First-principles data

RhTeS2 (C2/m), (001) biaxial strain, ε = +2.4% by PBEsol+DMFT → largest lasting moment of a d shell in the paramagnet 0.020 μB, largest instantaneous moment of a d shell 1.178 μB, mass enhancement of the quasiparticles 1.012
ordered Ta0.5Nb2.5Fe (I4/mmm) by PBEsol+SOC → magnetic moment 0.14 μB per atom
ordered Mg0.6Zn0.4O (Immm), pressure: 4 GPa by PET-OMat-S (machine-learned potential) → mean lattice thermal conductivity at 300 K 10.61 W/(m K), mean lattice thermal conductivity at 300 K with a single isotope of each element 10.82 W/(m K)
PbMg4Se5 (Imm2), on the lattice of PbCd4Se5 by HLE17 → computed band gap 2.56 eV
NiSn (P63/mmc) by PET-MAD-S 1.6 (machine-learned potential) → volume 17.0 Å³ per atom; vs measured: volume = 18.18 Å³/atom (diffraction)
IBr (Cmcm) by HSE06+D3 → lowest optical phonon at the zone centre (negative if imaginary) 23.87 cm⁻¹
ordered Cd0.5Mg0.5S0.25Te0.5Se0.25 (Amm2) by r2SCAN → hole mass (harmonic mean over directions) 0.376 m_e, highest zone-centre vibration of the computed cell 296.9 cm⁻¹, energy of mixing from Cd2Mg2SSe3 and Cd2Mg2STe3 in the Amm2 structure 4.170 meV/atom
Li2CdZnSb2 (R3m) by PET-MAD-S 1.6 (machine-learned potential) → elastic constant C44 24.71 GPa, Poisson's ratio (Hill average) 0.232, longitudinal speed of sound in a polycrystal 3.876 km/s, transverse speed of sound in a polycrystal 2.290 km/s, elastic Debye temperature 265.7 K
Ni2Cu2Al (I4/mmm), +2% biaxial strain in the (001) plane by r2SCAN → density of states within about 0.2 eV of the Fermi level 0.458 states/eV per atom, energy relative to the unstrained cell 2.987 meV/atom, mean in-plane stress, positive in tension 2.012 GPa
Au4Ag (I4/mmm) by r2SCAN+D4+SOC → formation energy -0.03 eV per atom
Na2CuAs (Cmcm) by r2SCANh → computed band gap 1.37 eV
wurtzite ZnTe (P63mc) by r2SCAN → lowest optical phonon at the zone centre (negative if imaginary) 42.69 cm⁻¹